DFT results

DFT-r2SCAN run on TiNb₂GaC₂ (titanium niobium gallium carbide) (space group P6₃/mmc, No. 194) finished: ρ = 6.98 g/cm3, signed distance to the hull of all other phases (positive above) = -28 meV per atom, atomisation energy per atom = 6.69 eV per atom, total DOS at the Fermi energy = 0.30 per eV per atom
DFT-r2SCAN run on Rb₃Ru₂O₈ (rubidium ruthenium oxide) (space group R3̄m, No. 166) finished: ρ = 4.06 g/cm3, signed distance to the hull of all other phases (positive above) = -28 meV per atom, atomisation energy per atom = 4.28 eV per atom, total DOS at the Fermi energy = 0.74 per eV per atom
r2SCAN+U run on hübnerite (MnWO₄) finished: ρ = 7.23 g/cm3, signed distance to the hull of all other phases (positive above) = -96 meV per atom [experiment: density = 7.228 g/cm³ (huebnerite (wolframite type), 298 K, X-ray density, X-ray diffraction)]
DFT-PBE run on BaY₂PdO₅ (barium yttrium palladium oxide) (space group P4/mbm, No. 127) finished: mean atomic volume = 14.1 Å³/atom [experiment: volume = 13.78 Å³/atom (diffraction)]